When CoAl₆Ge₂ in P6̄2m, no. 189 (P6̄2m ordering, 42% unlike pairs) is calculated with DFT-r2SCAN, the energy of formation is 0.04 eV per atom.
When stannite Cu₂FeSnS₄ is calculated with PET-OMat-S (machine-learned potential) (remark: not the ground state), the energy of formation is -0.34 eV per atom. When it is measured, the formation enthalpy is -417.3 kJ/mol, or -0.5406 eV/atom (298.15 K, calorimetry of reaction from binary sulfides).
We ran DFT-r2SCAN on Ga7N3As3Sb in Imm2 and found that its energy of formation is -0.17 eV per atom.
We ran DFT-PBEsol on Ta₂NbMo₃ in I4/mmm, no. 139 (I4/mmm ordering, 56% unlike pairs) and found that its energy of formation is -0.17 eV per atom.
When MgCu₂GeSe₄ in I4̄, no. 82 is calculated with DFT-PBEsol, the energy of formation is -0.46 eV per atom.
We ran DFT-r2SCAN on ZrNbGaC in P-6m2 and found that its energy of formation is -0.75 eV per atom.
When LiTaIrAl in F4̄3m, no. 216 is calculated with RPA@r2SCAN, the energy of formation is -0.70 eV per atom.
We ran SevenNet-l3i5 (machine-learned potential) on Mg₈S₃O₂SeTe₂ in Pmm2, no. 25 (remark: doubtful: it relaxed to a cell whose proportions differ from the given one's by over 8%) and found that its energy of formation is -1.39 eV per atom.
When LaCuPb in P63mc is calculated with OFR2 (remark: doubtful: it includes the strain energy of another functional's geometry), the energy of formation is -0.51 eV per atom.
We ran DFT (LDA) on CoIrAgCu in Pmm2, no. 25 (remark: doubtful: it includes the strain energy of another functional's geometry) and found that its energy of formation is 0.36 eV per atom.
We ran SevenNet-0 (machine-learned potential) on NiCu₆Zn in P4/mmm, no. 123 and found that its energy of formation is -0.01 eV per atom.
When In₂TeSe in P6₃mc, no. 186 is calculated with vdW-DF2, the energy of formation is -0.44 eV per atom.
When IrSn in R-3m is calculated with optB88-vdW (remark: doubtful: it includes the strain energy of another functional's geometry), the energy of formation is 0.12 eV per atom.
When CdHg₄S₅ in I4̄, no. 82 is calculated with DFT-PBEsol, the energy of formation is -0.26 eV per atom.
When Pb5SnS5Se in Pm is calculated with DFT-PBEsol, the energy of formation is -0.53 eV per atom.
We ran SevenNet-0 (machine-learned potential) on RuAg₃Cu₄ in P2/m, no. 10 and found that its energy of formation is 0.27 eV per atom.
When U₂RhCd₈ in P4/mmm, no. 123 is calculated with DFT-r2SCAN (remark: doubtful: it includes the strain energy of another functional's geometry), the energy of formation is 0.19 eV per atom.
We ran DFT-r2SCAN on Fr₈ZrSnTe₈ in Amm2, no. 38 and found that its energy of formation is -1.13 eV per atom.
When CaHfS₃ in R3̄, no. 148 is calculated with DFT-r2SCAN, the energy of formation is -2.05 eV per atom.
When VAu in P4/mmm, no. 123 is calculated with DFT-r2SCAN, the energy of formation is 0.06 eV per atom.
When Fe₅Ga₂Ge in I4/mmm, no. 139 is calculated with DFT-PBEsol, the energy of formation is -0.11 eV per atom.
We ran DFT-r2SCAN on Ba₂Sc₂O₅ in P2₁/c, no. 14 and found that its energy of formation is -3.29 eV per atom.
We ran DFT-PBEsol on ZrV₂SiC₄ in P3m1, no. 156 and found that its energy of formation is 0.02 eV per atom.
We ran DFT-r2SCAN on GdFeO3-type BiNiO₃ (remark: doubtful: a missing or small moment may come from starting with too little spin, or none) and found that its energy of formation is -1.13 eV per atom.